Calculated properties

With HISS, we obtain for ordered Mg0.25Hg0.75S (space group P-43m) a calculated minimum vertical band gap of 1.783 eV and a harmonic average of the effective mass of holes over crystal directions of 0.354 mₑ. With GAM, we obtain for Li2AgCl (space group Cmcm) a formation enthalpy of -0.75 eV per atom. With DFT (PBEsol), we obtain for Cs2GeCl5Br (space group I4mm) (+3% uniaxial strain along [001], other dimensions held) a harmonic average of the effective mass of holes over crystal directions of 1.443 mₑ, an energy relative to the unstrained structure of 0.335 meV/atom and a σ (uniaxial, tension positive) of 0.476 GPa. In experiments on unstrained MgSiAs2 (I-42d), the band gap is 1.83 eV. Calculations on chalcopyrite MgSiAs2 (space group I-42d) (-4.5% biaxial strain in the (100) plane, other dimensions held) with hybrid DFT (HSE06) yield a calculated bandgap of 1.53 eV. With hybrid DFT (HSE06), we obtain for LiGeBiSe3 (space group P3m1) a crystal density of 6.109 g/cm3, a mean nearest-neighbor separation of 2.789 Å, a lattice constant a of 4.049 Å, a c of 10.06 Å and a ⟨dNN⟩ (Se site, 6-fold coordination) of 2.882 Å. Calculations on Mg2HgMnTe4 (space group P3m1) with hybrid DFT (HSE06) (remark: not the ground state) yield a largest local magnetic moment (spin contribution) of 4.534 μ_B and a median optical transition energy of 5.464 eV. Calculations on In2Al2SbAs3 (space group P3m1) with MACE-MPA-0 (machine-learned potential) yield a formation enthalpy of -0.26 eV per atom. With r2SCAN+D3(BJ), we obtain for Xe (space group Im-3m) a cell volume per atom of 62.9 Å³/atom.